DFT results

rubidium hexafluorotantalate (space group R3̄m)
functional: RPA@r²SCAN
formation energy: -3.31 eV/atom

gamma-CuTi-type TiAg
functional: EAM (force field)
elastic constant C44: 47.67 GPa
Poisson's ratio (Hill average): 0.358
longitudinal speed of sound in a polycrystal: 4.277 km/s
transverse speed of sound in a polycrystal: 2.012 km/s
elastic Debye temperature: 258.7 K

W₂PtAl₃ (space group R3̄m)
functional: MACE-MPA-0 (machine-learned potential)
volume: 14.4 Å³/atom

NiPd₅Cd₂ (space group I4/mmm)
functional: DFT (PBEsol)
magnetic moment: 0.14 μB/atom

Sc₄PbTe₃ (space group Pm3̄m)
functional: WC
density of states within about 0.2 eV of the Fermi level: 0.494 states/eV per atom

tellurium (space group Pm3̄m), at 6 GPa
functional: PBEsol+D3(BJ)
density of states within about 0.2 eV of the Fermi level: 0.471 states/eV per atom
mean Fermi velocity: 17.52 10⁵ m/s

Pb₄SnTe₅ (space group Imm2), on the lattice of Cd4SnTe5
functional: hybrid DFT (HSE06)
calculated band gap: 0.56 eV
experiment: Pb0.8Sn0.2Te (alloy, Fm-3m): band gap 0.21 eV (300 K, p-type, electrolyte contact, near-surface region, capacitance-voltage extrapolation)

Hf₂ZrGe₂ (space group P4/mbm), on the lattice of Hf2VGe2
functional: DFT (PBEsol)
bulk modulus: 206 GPa

Fe₃PtPdNi₇ (space group Fmmm), Fmmm order with 80% unlike pairs
functional: DFT (r2SCAN)
calculated band gap: 0.00 eV

chalcopyrite cadmium germanium arsenide (space group I4̄2d), -0.75% biaxial strain in the (110) plane
functional: DFT (r2SCAN)
energy relative to the unstrained cell: 1.080 meV/atom
mean in-plane stress, positive in tension: -0.875 GPa

TiTaCo4Ag2 (space group P-4m2)
functional: DFT (PBEsol)
density of states within about 0.2 eV of the Fermi level: 0.615 states/eV per atom
spin polarisation near the Fermi level: -60.93 %
largest spin moment on one atom: 0.325 μB

C₂H₈N₄O₃ (space group P2₁/c), at 2 GPa
functional: r²SCAN+D4
volume: 7.7 Å³/atom
experiment: C2H8N4O3 (P21/c) at ambient pressure: volume 8.65 Å³/atom (293 K, diffraction)

C₁₂H₂₄N₂Te₂ (space group P1̄)
functional: r²SCAN+D4
calculated smallest direct gap: 1.154 eV

SbInF6 (space group R-3)
functional: sX-LDA
remark: doubtful: it relaxed to a cell whose proportions differ from the given one's by over 8%
volume: 17.8 Å³/atom

Nb2VS2Se4 (space group P3m1)
functional: rev-vdW-DF2
volume: 20.8 Å³/atom

AgSO4 (space group I-4)
functional: MACE-MPA-0 (machine-learned potential)
remark: doubtful: it relaxed to a cell whose proportions differ from the given one's by over 8%
volume: 15.8 Å³/atom